Calculations on PdCo₈ (space group I4/mmm) ((001)-plane biaxial strain: +2%) with r²SCAN+rVV10 yield a theoretical band gap of 0.00 eV.
Calculations on ordered In₀.₁₂₅Ga₀.₅Al₀.₃₇₅N (space group R3m) with PET-OMat-S (machine-learned potential) (remark: without LO-TO splitting) yield a highest zone-center phonon frequency of 773 cm⁻¹.
Calculations on strontium carbonate (space group R3m) ((11-20)-plane biaxial strain: -1.5%) with DFT-PBEsol yield a theoretical band gap of 4.40 eV.
With optB88-vdW, we obtain for copper aluminum diselenide (space group P4₂/m) a volume of 26.4 Å³ per atom. In the lab, CuAlSe2 (I-42d) shows a volume of 21.54 Å³/atom (diffraction).